DFT results

Q: What does r2SCAN give for HNZn2 (#166)?
A: The volume is 10.2 A^3/atom.

Q: What does r2SCAN give for CoAgTe4 (P2/m) (at 1 GPa)?
A: The volume is 25.2 A^3/atom.

Task: estimate the MACE-MPA-0 (machine-learned potential) result for Cs3ClBr2 (P-3m1).
Answer: volume 47.4 A^3/atom

Q: What does mBEEF give for NbW3 (#225)?
A: The volume is 15.8 A^3/atom.

Q: What does MACE-MPA-0 (machine-learned potential) give for AsBa2O6Ta (#225)?
A: The volume is 14.7 A^3/atom.

Q: What does mBEEF give for Co2RuSi2 (#139) (+2% isotropic strain within the (001) plane)?
A: The volume is 12.1 A^3/atom.

Q: What does mBEEF give for GaI4NaRb2 (#10) (under 2 GPa)?
A: The volume is 38.8 A^3/atom.

Task: estimate the PET-MAD-S 1.6 (machine-learned potential) result for AuF6Rb (#166).
Answer: volume 16.4 A^3/atom

Q: What does r2SCAN give for Ba5SSe4 (#71)?
A: The volume is 36.0 A^3/atom.

Task: estimate the PBEsol result for O6SrTa2 (#162).
Answer: volume 14.3 A^3/atom
Measurements on O6SrTa2 (Pnma) find a volume of 13.12 Å³/atom (diffraction).

Q: What does r2SCAN give for Al9CuMoW (#149)?
A: The volume is 14.9 A^3/atom.

Q: What does HSE06 give for Y2BiO2 (I4/mmm) (+1.5% uniaxial strain along [100])?
A: The volume is 20.2 A^3/atom.

Q: What does PET-OMat-S (machine-learned potential) give for CdHgTe4Zn2 (#8) (+2% [100] uniaxial strain)?
A: The volume is 33.2 A^3/atom.

Q: What does OFR2 give for TaPt2 (Cmcm) (-1.5% uniaxial strain along [100])?
A: The volume is 15.8 A^3/atom.
Experimentally, unstrained TaPt2 (Cmcm) has a volume of 15.90 Å³/atom (diffraction).

Task: estimate the HSE06+D3 result for CdPSeTe2 (C2/m).
Answer: volume 29.4 A^3/atom

Task: estimate the PBEsol result for HfN2OZr (#107) (under 12 GPa).
Answer: volume 16.2 A^3/atom

Q: What does PBEsol give for RbIrS2 (R-3m)?
A: The volume is 20.4 A^3/atom.

Q: What does r2SCAN give for Y2ScInN4 (Pmmm)?
A: The volume is 13.5 A^3/atom.

Q: What does rev-vdW-DF2 give for r-BN (R3m) (+1.5% biaxial strain in the (0001) plane)?
A: The volume is 9.2 A^3/atom.
When unstrained BN (F-43m) is measured, the volume is 5.91 Å³/atom (diffraction).

Task: estimate the PET-MAD-S 1.6 (machine-learned potential) result for Ag2Cl6PbSn (#146).
Answer: volume 28.1 A^3/atom

Q: What does PBEsol give for InNaO2 (#160)?
A: The volume is 12.8 A^3/atom.

Task: estimate the r2SCAN result for Ge3Pb (#115).
Answer: volume 27.1 A^3/atom

Q: What does r2SCAN give for Ca2CuPt3 (#166)?
A: The volume is 18.0 A^3/atom.

Task: estimate the vdW-DF2 result for CoMn (#221).
Answer: volume 12.3 A^3/atom